W$_{2}$Mo$_{2}$S$_{7}$Se [#6], under biaxial strain of -1% in the (001) plane
functional: MACE-MPA-0+D3(BJ) (machine-learned potential)
volume: 17.8 Å³/atom

NiCuAl$_{3}$ [#107]
functional: PET-OMat-S (machine-learned potential)
volume: 13.5 Å³/atom

PbAlAsSe [#123]
functional: PET-OMat-S (machine-learned potential)
volume: 24.5 Å³/atom

CdGeO2Br2 [Pmm2]
functional: PBE+D3(BJ)
volume: 19.0 Å³/atom

cubic perovskite CsPbBr$_{3}$
functional: PET-OMat-S (machine-learned potential)
volume: 43.3 Å³/atom
observed: volume 40.45 Å³/atom (diffraction)

AgCu3Ni2Sn2 [Amm2]
functional: MACE-MPA-0 (machine-learned potential)
volume: 14.7 Å³/atom

In$_{5}$AlN$_{3}$As$_{3}$ [#8], uniaxial strain ε = +1.5% along [010]
functional: SevenNet-0 (machine-learned potential)
volume: 20.8 Å³/atom

CoCu [#166]
functional: LAK
volume: 12.0 Å³/atom

cubic BaTiO$_{3}$, Pmmm initial structure
functional: DFT (PBE)
volume: 13.1 Å³/atom
observed: volume 12.86 Å³/atom (diffraction)

La$_{2}$Ru$_{3}$Pt$_{3}$B$_{4}$ [#191]
functional: DFT (PBEsol)
volume: 13.8 Å³/atom

MgSc$_{2}$N$_{2}$F$_{2}$ [#216]
functional: r2SCAN meta-GGA
volume: 13.1 Å³/atom

Fe$_{2}$PtNi$_{9}$ [#123]
functional: PET-OMat-S (machine-learned potential)
volume: 11.4 Å³/atom

TiSi [#166]
functional: PET-MAD-S 1.6 (machine-learned potential)
remark: doubtful: it relaxed to a cell whose proportions differ from the given one's by over 8%
volume: 15.2 Å³/atom

MgAg$_{2}$ [#63]
functional: PET-OMAD-S (machine-learned potential)
volume: 17.2 Å³/atom

hcp Ru [#194]
functional: SevenNet-0 (machine-learned potential)
volume: 14.0 Å³/atom
observed: volume 13.55 Å³/atom (diffraction)

SnGe2SiO8 [Cmm2], -1% biaxial strain in the (001) plane
functional: DFT (PBE)
volume: 9.8 Å³/atom

TaNbTe$_{8}$ [#89]
functional: PET-MAD-S 1.6 (machine-learned potential)
volume: 30.4 Å³/atom

Tl$_{3}$VSe$_{4}$ [#217]
functional: PET-OMat-S (machine-learned potential)
volume: 31.0 Å³/atom

ScInN2 [P3m1]
functional: PET-OMAD-S+D3(BJ) (machine-learned potential)
volume: 14.5 Å³/atom

FeS [#129]
functional: r2SCAN meta-GGA
remark: not the ground state; doubtful: it relaxed to a cell whose proportions differ from the given one's by over 8%
volume: 16.8 Å³/atom
observed: volume 17.03 Å³/atom (298 K, diffraction)

ZrSe [#194]
functional: DFT (PBEsol)
volume: 19.3 Å³/atom

Ga5AlN6 [Cm], -1.2% biaxial strain in the (001) plane
functional: PET-OMAD-S (machine-learned potential)
volume: 11.0 Å³/atom

cubic GaAs, uniaxial strain ε = -1% along [001]
functional: Tersoff (force field)
volume: 22.5 Å³/atom
observed: unstrained GaAs (F-43m): volume 22.59 Å³/atom (diffraction)

InGaSb$_{2}$ [#59]
functional: DFT (PBEsol)
volume: 29.7 Å³/atom